First-principles data

Task: estimate the optB86b-vdW result for the Al<sub>Si</sub> defect (site 9 of 9) in CSi<sub>3</sub> (Pm) (substitution level 1/18).
Answer: electronic density of states near the Fermi level (within about 0.4 eV) 0.119 states/eV per atom

Task: estimate the PET-OMat-S (machine-learned potential) result for AlPO<sub>4</sub> (aluminum phosphate) (I-4).
Answer: volume per atom 16.1 Å³ per atom
Experimentally, AlPO4 (P3121) has a volume of 12.89 Å³/atom (diffraction).

Task: estimate the GGA-PBE result for the Se<sub>Br</sub> defect in B1 sodium bromide (substitution level 1/16).
Answer: net magnetic moment of the simulation cell (spin only) 1 μB and highest spin moment of any atom 0.327 μB

Task: estimate the GGA-PBE result for the (10-10) surface of HfNi<sub>2</sub>Sb (P6<sub>3</sub>/mmc) (11.0 Å slab).
Answer: work function Φ 3.82 eV

Task: estimate the PW91 result for the Al<sub>Zn</sub> defect (site 1 of 2) in Ag<sub>3</sub>Zn<sub>3</sub>Ga<sub>2</sub> (Amm2) (substitution level 1/12).
Answer: electronic density of states near the Fermi level (within about 0.4 eV) 0.257 states/eV per atom

Q: What does r²SCAN give for Sr<sub>3</sub>ZrHf<sub>2</sub>O<sub>9</sub> (Cmmm)?
A: The conduction-band effective mass is 0.50 m0.

Q: What does GGA-PBEsol give for Ge substituting for Si (next to 1 Mo, 3 Nb, 9 Si and 1 Ti) in TiNb2MoSi8 (C222) (1 in 16)?
A: The substitution energy is 0.46 eV.

Task: estimate the r²SCAN result for the (001) surface of C49 zirconium disilicide (9.2 Å slab).
Answer: electronic density of states near the Fermi level (within about 0.2 eV) 0.367 states/eV per atom

Task: estimate the rVV10 result for As substituting for Se (next to 3 Mo) in WMoSe4 (P-6m2) (1 in 16).
Answer: unit-cell parameter a 3.360 Å, c 13.03 Å, mean distance between the dopant and its 3 nearest neighbours 2.581 Å and ΔV<sub>atom</sub>/V<sub>atom</sub> -0.513 %

Q: What does GGA-PBE give for the (001) surface of WMo<sub>2</sub> (Fmmm) (20.0 Å slab) (remark: doubtful: it includes the strain energy of another functional's geometry)?
A: The specific surface energy is 2.98 J m⁻².

Task: estimate the HSE03 result for the (010) surface of gamma-tellurium dioxide (10.2 Å slab).
Answer: valence band maximum below the vacuum level 6.52 eV

Q: What does LDA give for Ge<sub>2</sub>SnSi<sub>3</sub>N<sub>8</sub> (C2)?
A: The GeSi<sub>2</sub>N<sub>4</sub>–GeSn<sub>2</sub>N<sub>4</sub> mixing energy (I-42d endmembers as reference) is 50.87 meV atom⁻¹.

Q: What does r²SCAN give for the (110) surface of Pb<sub>2</sub>SeTe (P4mm) (9.5 Å slab)?
A: The valence band maximum below the vacuum level is 4.71 eV.

Q: What does PBE+D3(BJ) give for InGaSSe (R3m)?
A: The conduction-band effective mass is 0.12 m0.

Q: What does PET-MAD-S 1.6 (machine-learned potential) give for the (110) surface of CsCl-type HfRu (9.1 Å slab)?
A: The specific surface energy is 2.61 J m⁻².

Task: estimate the GGA-PBEsol result for the (11-20) surface of HfSiC<sub>2</sub> (R3m) (6.6 Å slab).
Answer: mean nearest-neighbour distance 1.914 Å, slab thickness d between the centres of the outermost atoms 5.242 Å and shortest nearest-neighbor distance 1.815 Å

Task: estimate the GGA-PBE result for a neutral B vacancy in TiMn2B6 (R-3m) (36-atom cell).
Answer: electronic density of states near the Fermi level (within about 0.4 eV) 0.407 states/eV per atom, electron spin polarization in an energy window around E<sub>F</sub> 0.58 %, net magnetic moment of the simulation cell (spin only) 14.88 μB and highest spin moment of any atom 2.074 μB

Q: What does GGA-PBE give for the (100) surface of Mo<sub>3</sub>B<sub>2</sub> (P4/mbm) (9.0 Å slab)?
A: The work function Φ is 4.39 eV.

Task: estimate the PW91 result for the Hf<sub>Y</sub> defect in YNbO<sub>4</sub> (yttrium niobate) (P2<sub>1</sub>) (substitution level 1/4) (remark: doubtful: the moment doesn't fit the electron count, so bands are partly filled on this k-mesh).
Answer: net magnetic moment of the simulation cell (spin only) 0.565 μB and highest spin moment of any atom 0.135 μB

Task: estimate the GGA-PBE result for the (001) surface of B20 RuGe (P2<sub>1</sub>3) (7.3 Å slab).
Answer: mean nearest-neighbour distance 2.484 Å, slab thickness d between the centres of the outermost atoms 5.820 Å and shortest nearest-neighbor distance 2.474 Å

Task: estimate the HSE06@PBE result for SnGeSi<sub>2</sub>C<sub>4</sub> (Pm).
Answer: calculated VBM–CBM gap 1.76 eV

Task: estimate the HSE06@PBE result for HfZrO<sub>4</sub> (HZO) (P-4m2).
Answer: calculated widest band gap in the vicinity of the Fermi level 6.281 eV and calculated energy gap between occupied and unoccupied states 6.281 eV

Q: What does GGA-PBE give for a two-dimensional structure of Hf<sub>4</sub>SeS<sub>7</sub>?
A: The valence band maximum below the vacuum level is 6.26 eV.

Q: What does revPBE+D3(BJ) give for the Ge<sub>Si</sub> defect in LaCu<sub>2</sub>Si<sub>2</sub> (I4/mmm) (substitution level 1/10) (remark: doubtful: it includes the strain energy of another functional's geometry)?
A: The substitution energy is 0.09 eV.